DFT results

[TM] orthorhombic tridymite (silica) in No. 20: cell volume per atom = 14.2 Å^3/atom [experimental value: volume 15.08 Å³/atom (diffraction)]
[r²SCAN] AuCuZn2 in No. 59: cell volume per atom = 14.1 Å^3/atom [experimental value: AuCuZn2 (Fm-3m): volume 14.38 Å³/atom (diffraction)]
[PBEsol] Nb2TaSiGe5 in C2, -2.4% biaxial strain in the (001) plane: cell volume per atom = 15.0 Å^3/atom
[PBEsol] RhCo3Al4 in No. 123, +1.5% [001] uniaxial strain: cell volume per atom = 11.8 Å^3/atom
[PET-OMat-S (machine-learned potential)] In2Al6AsPSb6 in No. 8, under biaxial strain of -4.5% in the (001) plane: cell volume per atom = 27.7 Å^3/atom
[PBEsol] La5Cd2Sn in No. 140: cell volume per atom = 30.3 Å^3/atom
[HSE06] Cd5HgS3Te3 in No. 8, under biaxial strain of -0.8% in the (001) plane: cell volume per atom = 30.0 Å^3/atom
[r²SCAN] vacancy-ordered double perovskite Rb2PtCl6 in Fm-3m, +0.5% biaxial strain in the (001) plane: cell volume per atom = 27.8 Å^3/atom [experimental value: unstrained Rb2PtCl6 (Fm-3m): volume 26.82 Å³/atom (diffraction)]